DFT results

intermetallic LiSc$_2$Ga$_2$ (P4/mbm) / DFT-r2SCAN / lattice constant a: 6.842 Å / lattice constant c: 4.110 Å / density: 4.078 g/cm³ / mean distance to the nearest neighbour: 2.709 Å / shortest distance from Sc to its first shell of neighbours: 2.815 Å / longest distance from Sc to its first shell of neighbours: 3.612 Å
intermetallic ZrNiCu (P$\bar{6}$2m), -1.5% uniaxial strain along [1-100] / DFT-PBE / lattice constant a: 6.687 Å / lattice constant c: 3.480 Å / density: 7.833 g/cm³ / mean distance to the nearest neighbour: 2.539 Å / shortest distance from Zr to its first shell of neighbours: 2.676 Å / longest distance from Zr to its first shell of neighbours: 2.948 Å
intermetallic MnFeNi (P3m1) / DFT-PBEsol / lattice constant a: 2.427 Å / lattice constant c: 5.978 Å / density: 9.228 g/cm³ / mean distance to the nearest neighbour: 2.367 Å / shortest distance from Ni to its first shell of neighbours: 2.427 Å / longest distance from Ni to its first shell of neighbours: 2.487 Å
Mg$_4$Ir$_{10}$CoNiB$_4$ (P4/m) / DFT-PBEsol / lattice constant a: 9.314 Å / lattice constant c: 2.887 Å / density: 14.46 g/cm³ / mean distance to the nearest neighbour: 2.276 Å / shortest distance from Co to its first shell of neighbours: 2.544 Å / longest distance from Co to its first shell of neighbours: 2.544 Å
Bi$_3$SbTe$_6$, sheet / DFT-PBEsol / lattice constant a: 4.320 Å / lattice constant b: 7.487 Å / mean distance to the nearest neighbour: 3.043 Å / height between the outermost atoms: 7.488 Å
Y$_4$Fe$_9$Ge$_2$Si$_3$ (R$\bar{3}$m) / DFT-PBE / lattice constant a: 5.180 Å / lattice constant c: 35.00 Å
ZnNSe$_3$ (C2/m) / PBE+D3(BJ) / lattice constant a: 5.913 Å / lattice constant b: 10.21 Å / lattice constant c: 6.813 Å / density: 5.393 g/cm³ / mean distance to the nearest neighbour: 2.027 Å / β of the conventional cell: 108.7 °
BiSbSe2Te (R3m), +0.75% biaxial strain in the (0001) plane / PBE+D3(BJ) / lattice constant a: 4.203 Å / lattice constant c: 28.50 Å / density: 7.041 g/cm³ / mean distance to the nearest neighbour: 2.914 Å / shortest distance from Sb to its first shell of neighbours: 2.831 Å / longest distance from Sb to its first shell of neighbours: 3.145 Å [measured: unstrained BiSbSe2Te (R3m): a = 4.16, c = 29.41 Å (powder XRD of crushed crystals)]
ordered In$_{0.75}$Ga$_{0.25}$Te$_{0.5}$Se$_{0.5}$, sheet, +1% uniaxial strain in its plane, at right angles to a shortest lattice vector / DFT-PBEsol / lattice constant a: 4.061 Å / lattice constant b: 7.101 Å / mean distance to the nearest neighbour: 2.636 Å / height between the outermost atoms: 5.612 Å / shortest distance from Te to its first shell of neighbours: 2.676 Å / longest distance from Te to its first shell of neighbours: 2.826 Å
C15 CaAl2 (Fd-3m), at 1 GPa / DFT-PBEsol / lattice constant a: 7.906 Å / density: 2.528 g/cm³ / mean distance to the nearest neighbour: 2.956 Å / shortest distance from Al to its first shell of neighbours: 2.795 Å / longest distance from Al to its first shell of neighbours: 2.795 Å / change in volume: -1.615 % [measured: CaAl2 (Fd-3m) at ambient pressure: density 2.405 g/cm³ (X-ray density); CaAl2 (MgCu2 type, Fd-3m) at ambient pressure: a = 8.035 Å]
TaF$_5$ (tantalum fluoride) (I4/m) / PBE+D3(BJ) (remark: doubtful) / lattice constant a: 6.685 Å
GaSb3SeTe5 (Imm2), -1% uniaxial strain along [010] / DFT-PBEsol / lattice constant a: 4.286 Å / lattice constant b: 6.066 Å / lattice constant c: 21.95 Å / density: 6.703 g/cm³ / mean distance to the nearest neighbour: 3.000 Å / shortest distance from Ga to its first shell of neighbours: 2.975 Å
Ga5N2Sb3 (Imm2), at 3 GPa / DFT-r2SCAN / lattice constant a: 3.163 Å / lattice constant b: 22.56 Å / lattice constant c: 5.116 Å / density: 6.751 g/cm³ / mean distance to the nearest neighbour: 2.283 Å / mean distance from the Sb site to its 4 nearest neighbours: 2.825 Å
C54 TiSi$_2$ (Fddd), -1% uniaxial strain along [010] / DFT-PBEsol / lattice constant a: 4.773 Å / lattice constant b: 8.110 Å / lattice constant c: 8.512 Å / density: 4.195 g/cm³ / mean distance to the nearest neighbour: 2.526 Å / shortest distance from Si to its first shell of neighbours: 2.519 Å [measured: TiSi2 (Fddd): a = 4.8, b = 8.27, c = 8.55 Å (quoted from Rosenkranz and Frommeyer, on the paper's own axes); unstrained TiSi2 (Fddd): density 4 g/cm³ (300 K)]
CrSBr (Pmmn) / rev-vdW-DF2 / lattice constant a: 3.522 Å / lattice constant b: 4.708 Å / lattice constant c: 7.978 Å / density: 4.116 g/cm³ / mean distance to the nearest neighbour: 2.422 Å [measured: a = 3.5, b = 4.78 Å (FeOCl-type layered, powder, X-ray pair distribution function refinement, on the paper's own axes), density 4.148 g/cm³ (single crystal, 100 K, X-ray density, single-crystal X-ray diffraction)]
Li$_2$AgGe (lithium silver germanide) (R$\bar{3}$m), at 6 GPa / DFT-PBE / lattice constant a: 4.344 Å / lattice constant c: 41.73 Å / density: 5.679 g/cm³ / mean distance to the nearest neighbour: 2.567 Å / shortest distance from Li to its first shell of neighbours: 2.555 Å / longest distance from Li to its first shell of neighbours: 3.167 Å [measured: Li2AgGe (R-3m) at ambient pressure: a = 4.442, c = 42.71 Å (150 K, diffraction)]
ordered MgSe$_{0.25}$Te$_{0.75}$ (Cm), +3% biaxial strain in the (001) plane / DFT-PBE / lattice constant a: 17.11 Å / lattice constant b: 4.654 Å / lattice constant c: 7.675 Å / density: 3.502 g/cm³ / mean distance to the nearest neighbour: 2.729 Å / shortest distance from Se to its first shell of neighbours: 2.651 Å
Ca$_3$Zn$_6$As$_3$BiP$_2$ (P31m), -0.8% uniaxial strain along [11-20] / DFT-PBE / lattice constant a: 7.292 Å / lattice constant c: 7.099 Å / density: 5.148 g/cm³ / mean distance to the nearest neighbour: 2.592 Å / shortest distance from Zn to its first shell of neighbours: 2.432 Å / longest distance from Zn to its first shell of neighbours: 2.941 Å
ordered Ge$_{0.2}$Si$_{0.8}$C (Cm) / DFT-PBE / lattice constant a: 10.39 Å / lattice constant b: 3.134 Å / lattice constant c: 7.677 Å / density: 3.740 g/cm³ / mean distance to the nearest neighbour: 1.904 Å / β of the conventional cell: 119.5 °
Ni$_{21}$C$_6$Sb$_2$ (Fm$\bar{3}$m) / DFT-PBE / lattice constant a: 10.49 Å
CdSiS$_2$ (P$\bar{6}$m2) / rev-vdW-DF2 / lattice constant a: 4.109 Å / lattice constant c: 12.28 Å / density: 3.784 g/cm³ / mean distance to the nearest neighbour: 2.373 Å
Bi$_3$V$_3$N$_8$ (bismuth vanadium nitride) (Pm), -1.2% uniaxial strain along [100] / DFT-PBE / lattice constant a: 7.934 Å / lattice constant b: 3.331 Å / lattice constant c: 9.244 Å / density: 6.107 g/cm³ / mean distance to the nearest neighbour: 1.920 Å / shortest distance from Bi to its first shell of neighbours: 2.205 Å
PdAuAgBi (R-3m), at 20 GPa / DFT-PBE / lattice constant a: 4.596 Å / lattice constant c: 22.60 Å / density: 14.95 g/cm³ / mean distance to the nearest neighbour: 2.807 Å / shortest distance from Bi to its first shell of neighbours: 2.801 Å / longest distance from Bi to its first shell of neighbours: 2.835 Å
LaLu$_2$TiO$_6$ (lanthanum lutetium titanium oxide) (P3m1) / DFT-PBE / lattice constant a: 3.627 Å / lattice constant c: 11.40 Å / density: 8.087 g/cm³ / mean distance to the nearest neighbour: 2.206 Å
NiSO (R3m) / PBE+D3(BJ) / lattice constant a: 3.072 Å / density: 4.518 g/cm³ / mean distance to the nearest neighbour: 2.053 Å
ZrTaC$_2$ (zirconium tantalum carbide) (P4/mmm) / DFT-PBEsol / lattice constant a: 3.221 Å / lattice constant c: 4.529 Å / density: 10.47 g/cm³ / mean distance to the nearest neighbour: 2.265 Å / shortest distance from C to its first shell of neighbours: 2.265 Å / longest distance from C to its first shell of neighbours: 2.277 Å
stannite-type Cu$_2$CdSnSe$_4$, -2.4% biaxial strain in the (001) plane / DFT-PBEsol / lattice constant a: 5.665 Å / lattice constant c: 11.77 Å / density: 5.930 g/cm³ / mean distance to the nearest neighbour: 2.433 Å / shortest distance from Cu to its first shell of neighbours: 2.377 Å / longest distance from Cu to its first shell of neighbours: 2.377 Å [measured: unstrained Cu2CdSnSe4 (stannite, I-42m): a = 5.831, c = 11.394 Å (300 K), density 5.77 g/cm³ (298 K)]
intermetallic Au$_3$Cu$_3$Sn$_5$Bi (P3m1), +1.6% biaxial strain in the (0001) plane / DFT-r2SCAN / lattice constant a: 4.366 Å / lattice constant c: 15.79 Å / density: 10.09 g/cm³ / mean distance to the nearest neighbour: 2.698 Å / shortest distance from Bi to its first shell of neighbours: 2.823 Å / longest distance from Bi to its first shell of neighbours: 2.823 Å
VWN$_2$ (vanadium tungsten nitride) (R$\bar{3}$m), at 20 GPa / DFT-PBE (remark: doubtful) / lattice constant a: 2.800 Å / lattice constant c: 16.00 Å / density: 12.05 g/cm³ / mean distance to the nearest neighbour: 2.071 Å / shortest distance from N to its first shell of neighbours: 2.046 Å / longest distance from N to its first shell of neighbours: 2.147 Å
TiSiC$_2$ (R3m) / DFT-PBE / lattice constant a: 3.192 Å / lattice constant c: 16.11 Å / density: 3.504 g/cm³ / mean distance to the nearest neighbour: 1.939 Å
TaMoS4 (P-6m2) / PBE+D3(BJ) / lattice constant a: 3.228 Å / lattice constant c: 11.99 Å / density: 6.216 g/cm³ / mean distance to the nearest neighbour: 2.434 Å
B2 LiMg (Pm$\bar{3}$m) / DFT-PBEsol / lattice constant a: 3.409 Å / density: 1.309 g/cm³ / mean distance to the nearest neighbour: 2.952 Å